DFT-LDA gives BaSrHfSnO6 in F-43m an average volume per atom of 13.6 Å³ per atom.
PBE+U gives K3VO3 in P2_13 an average volume per atom of 22.9 Å³ per atom.
GGA-PBE predicts that HfTiNb2N4 in P2/m (-0.75% equibiaxial strain in (001)) has an average volume per atom of 10.7 Å³ per atom.
GGA-PBEsol predicts that GeSi3O8 in C2 (-0.75% biaxial strain in the (001) plane) has an average volume per atom of 14.5 Å³ per atom.
PBE+SOC predicts that ordered Ba0.25Sr0.75 in Fm-3m has an average volume per atom of 56.3 Å³ per atom.
MACE-MPA-0 (machine-learned potential) gives PbSi4CGe4 in R3m an average volume per atom of 21.6 Å³ per atom.
MACE-MPA-0 (machine-learned potential) predicts that LiF in Fm-3m has an average volume per atom of 8.6 Å³ per atom. In experiments on it, the volume is 8.17 Å³/atom (diffraction).
GGA-PBEsol gives ordered ZnS0.5Se0.5 in P3m1 (+3% equibiaxial strain in (0001)) an average volume per atom of 21.7 Å³ per atom.
GFN1-xTB (tight binding) predicts that WZ InP has an average volume per atom of 26.7 Å³ per atom. Measurements on InP (F-43m) find a volume of 25.27 Å³/atom (diffraction).
GFN1-xTB (tight binding) predicts that InAl2As3 in P3m1 (-2% equibiaxial strain in (0001)) has an average volume per atom of 22.6 Å³ per atom.
GFN1-xTB (tight binding) predicts that ordered Sn0.1Ge0.1Si0.8 in R3m (-0.75% equibiaxial strain in (0001)) has an average volume per atom of 22.8 Å³ per atom.
GGA-PBEsol gives CsO in Immm (-1% equibiaxial strain in (100)) an average volume per atom of 25.1 Å³ per atom. As measured, unstrained CsO (Immm) has a volume of 26.11 Å³/atom (diffraction).
DFT-LDA predicts that Ta2NbN3 in R32 (+0.8% biaxial strain in the (10-10) plane) has an average volume per atom of 10.6 Å³ per atom.
SevenNet-l3i5 (machine-learned potential) predicts that ordered W0.5Mo0.5O3 in P4mm has an average volume per atom of 14.5 Å³ per atom.
GGA-PBEsol gives NiHg in Pm-3m an average volume per atom of 14.9 Å³ per atom. In experiments on NiHg (P4/mmm), the volume is 13.99 Å³/atom (diffraction).
PET-OMat-S (machine-learned potential) gives PbGeTi2O6 in I4mm an average volume per atom of 14.0 Å³ per atom.
EAM (force field) gives WMoCuAl5 in P4/mmm (+1.5% equibiaxial strain in (110)) an average volume per atom of 16.5 Å³ per atom.
MACE-MPA-0 (machine-learned potential) gives β-Si3N4 (+2.4% equibiaxial strain in (0001)) an average volume per atom of 11.0 Å³ per atom. As measured, unstrained Si3N4 (P63/m) has a volume of 10.39 Å³/atom (150 K, diffraction).
PET-OMAD-S (machine-learned potential) gives MgCd2ZnTe4 in Cm (+1% equibiaxial strain in (001)) an average volume per atom of 32.7 Å³ per atom.
GGA-PBEsol gives AlTaO4 in Pbcn an average volume per atom of 10.0 Å³ per atom. Experiment gives it a volume of 10.06 Å³/atom (diffraction).
PET-OMat-S+D3(BJ) (machine-learned potential) gives MgCd2Te3 in P3m1 (+1% equibiaxial strain in (0001)) an average volume per atom of 34.5 Å³ per atom.
GGA-PBE predicts that CrB-type VB in Cmcm (-0.75% equibiaxial strain in (001)) has an average volume per atom of 9.0 Å³ per atom. As measured, unstrained VB (Cmcm) has a volume of 9.16 Å³/atom (295 K, diffraction).
SevenNet-0 (machine-learned potential) gives HfAgGa2 in P4/mmm (+3% biaxial strain in the (001) plane) an average volume per atom of 18.2 Å³ per atom.
GGA-PBE gives MnP-type PdSi an average volume per atom of 15.0 Å³ per atom. In experiments on it, the volume is 14.65 Å³/atom (diffraction).
GGA-PBEsol gives ordered Mg0.25Cd0.75S in Pm an average volume per atom of 24.2 Å³ per atom.
MACE-MPA-0 (machine-learned potential) predicts that Li2ZrWO6 in R3 has an average volume per atom of 11.3 Å³ per atom.
GGA-PBE gives InGa2Bi3 in P3m1 (-0.8% equibiaxial strain in (0001)) an average volume per atom of 35.1 Å³ per atom.
MACE-MPA-0 (machine-learned potential) predicts that Mg3SnO4 in C2/m has an average volume per atom of 11.7 Å³ per atom.
MACE-MPA-0 (machine-learned potential) predicts that β-tridymite SiO2 in P6_3/mmc (at p = 2 GPa) has an average volume per atom of 17.1 Å³ per atom. When SiO2 (P63/mmc) at ambient pressure is measured, the volume is 15.23 Å³/atom (diffraction).
Stillinger-Weber (force field) predicts that Cd2SSe in P3m1 (+1.5% biaxial strain in the (0001) plane) has an average volume per atom of 26.8 Å³ per atom.
GGA-PBEsol gives NaLiCu2Se2 in Immm (+2% equibiaxial strain in (001)) an average volume per atom of 25.5 Å³ per atom.
r2SCAN+rVV10 predicts that InGaSSe in P-6m2 has an average volume per atom of 25.4 Å³ per atom.